Crystal	Symmetry	System	Method	Remark	Result	measured
SrGa2O4	Fd-3m	-	DFT (PBEsol)	-	highest zone-centre vibration of the computed cell 686.7 cm⁻¹; Poisson's ratio (Hill average) 0.413	-
Sr$_{2}$MnO$_{3}$Cl	P4/nmm	(100) surface plane, 7.7 Å slab	DFT (LDA)	-	largest spin moment on one atom 3.587 μB	-
NbMo	Fd-3m	(111) surface, 11.1 Å film	hybrid DFT (HSE06)	doubtful: it includes the strain energy of another functional's geometry	surface energy 3.1 J/m2	-
Sc$_{5}$Fe	C2/m	-	DFT (PBEsol)	without LO-TO splitting	highest zone-center phonon frequency 259 cm-1	-
Li$_{2}$NbOsO$_{6}$	R$\bar{3}$	Te$_{\mathrm{Os}}$, site fraction 1/4	DFT (PBEsol)	not the ground state	substitution energy 0.0 eV	-
Mg$_{2}$NiPdO$_{6}$	R3	-	MACE-MPA-0 (machine-learned potential)	-	shear modulus (Hill average) 55.22 GPa; Young's modulus (Hill average) 144.6 GPa; highest zone-centre vibration of the computed cell 546.7 cm⁻¹; energy of mixing from MgNiO3 and MgPdO3 in the R-3 structure -3.512 meV/atom; Poisson's ratio (Hill average) 0.309; longitudinal speed of sound in a polycrystal 6.341 km/s	-
MgCu2SiSe4	Pmn21	Ge substituting for Si, 1 in 4	hybrid DFT (HSE06)	-	substitution energy 0.5 eV	-
BaSr$_{2}$MgSi$_{2}$O$_{8}$	P$\bar{3}$m1	In$_{\mathrm{Si}}$, site fraction 1/6	DFT (r2SCAN)	-	lattice constant a 5.568 Å; lattice constant c 7.084 Å; mean distance from the doped site to its 4 nearest neighbours 2.014 Å; change in volume per atom 3.237 %	-
Al$_{3}$InPAsSb$_{2}$	Amm2	-	hybrid DFT (HSE06)	-	volume 27 Å³/atom	-
Rb$_{5}$CuBiSb	R3m	-	TASK	-	theoretical band gap 2.2 eV	-
AgIn$_{3}$Sb$_{2}$Te$_{2}$	P$\bar{4}$m2	-	DFT (PBEsol)	-	elastic constant C33 57.02 GPa; elastic constant C44 22.41 GPa; Poisson's ratio (Hill average) 0.328	-
Rh8Pt3	C2/m	neutral Rh vacancy (site 1 of 4), 33-atom cell	hybrid DFT (HSE06)	-	density of states within about 0.4 eV of the Fermi level 0.978 states/eV per atom	-
Pd$_{3}$Au$_{4}$AgSn$_{8}$	P$\bar{3}$m1	Ag$_{\mathrm{Au}}$ (q = 0) (next to 1 Ag, 1 Pd and 6 Sn), 48-atom supercell	DFT (PBEsol)	-	density of states within about 0.4 eV of the Fermi level 0.369 states/eV per atom	-
In$_{2}$Sn$_{2}$BiSb	Pm	-	SOGGA11	-	density of states within about 0.4 eV of the Fermi level 0.444 states/eV per atom	-
SrAg$_{2}$S$_{2}$	P$\bar{3}$m1	(0001) surface plane, 20.7 Å slab	LAK	-	ionization energy 4.8 eV	-
SrMg9Y2	R-3m	neutral Y vacancy, 48-atom cell	DFT (PBEsol)	-	density of states within about 0.4 eV of the Fermi level 0.815 states/eV per atom	-
Zr7CrN8	R-3m	neutral Zr vacancy (site 1 of 4), 48-atom cell	DFT (r2SCAN)	-	mean outward shift of the defect site's first shell of neighbours 0.091 Å; largest shift of a host atom 0.097 Å	-
KNaTlPO$_{4}$	I$\bar{4}$	-	DFT (r2SCAN)	-	volume 16 Å³/atom	-
Cs2PbF6	P-3m1	neutral Cs vacancy, 27-atom cell	r²SCAN+rVV10	-	net spin moment of the cell 1 μB; largest spin moment on one atom 0.102 μB	-
HfZrTa$_{2}$Si$_{2}$	I4mm	(100) surface plane, 5.7 Å slab	DFT (r2SCAN)	-	mean distance to the nearest neighbour 2.688 Å; distance between the film's outermost nuclei 3.970 Å; shortest distance between two atoms 2.631 Å	-
CoWP2	P63/mmc	-	DFT (PBEsol)	-	volume 13 Å³/atom	-
LaNiO3	R-3c	(11-20) surface, 5.4 Å film	DFT (r2SCAN)	doubtful: the gap is so narrow that the bands may be crossed or inverted	theoretical band gap 0.0 eV	bulk LaNiO3 (R-3c): band gap 0 eV (a metal, no gap)
Mo$_{2}$VReTe$_{8}$	Imm2	-	PBEsol+DMFT	-	largest lasting moment of a d shell in the paramagnet 0.072 μB; largest instantaneous moment of a d shell 1.912 μB	-
Hf2TiPd4As4	P1	-	DFT (r2SCAN)	-	lattice constant a 3.859 Å; lattice constant b 6.495 Å; lattice constant c 7.664 Å	-
TlCdSbCl$_{6}$	P312	(11$\bar{2}$0) surface plane, 3.4 Å slab	PET-OMat-S (machine-learned potential)	-	surface energy 0.1 J/m2	-
BPSe4	I-4	-	optB86b-vdW	doubtful: it includes the strain energy of another functional's geometry	formation energy -0.1 eV/atom	-
ScAl$_{2}$B$_{6}$	P6/mmm	Al$_{\mathrm{B}}$ (q = 0), 54-atom supercell	DFT (r2SCAN)	-	density of states within about 0.4 eV of the Fermi level 0.155 states/eV per atom	-
La$_{3}$RhAg$_{2}$In$_{3}$	P$\bar{6}$2m	(10$\bar{1}$0) surface plane, 19.5 Å slab	r²SCAN+SOC	-	work function 2.7 eV	-
UNi$_{4}$Zn	F$\bar{4}$3m, no. 216	neutral U on the Zn site, 24-atom host supercell, chemical potentials taken from the elemental phases	hybrid DFT (HSE06)	doubtful: it includes the strain energy of another functional's geometry	formation energy -2.1 eV	-
MgSc$_{4}$RuGa$_{2}$	R$\bar{3}$m	Ga$_{\mathrm{Ru}}$ (q = 0), pure-element reservoirs, 32-atom supercell	MACE-MPA-0 (machine-learned potential)	-	formation energy -0.2 eV	-
VMoPt$_{12}$Pd$_{2}$	I4/mmm	-	MACE-MPA-0 (machine-learned potential)	-	transverse speed of sound in a polycrystal 2.069 km/s; elastic Debye temperature 278.3 K	-
K$_{2}$NaScF$_{6}$	-	slab model of the (100) surface, approximately 12 Å thick	HISS	-	electron affinity 1.2 eV	-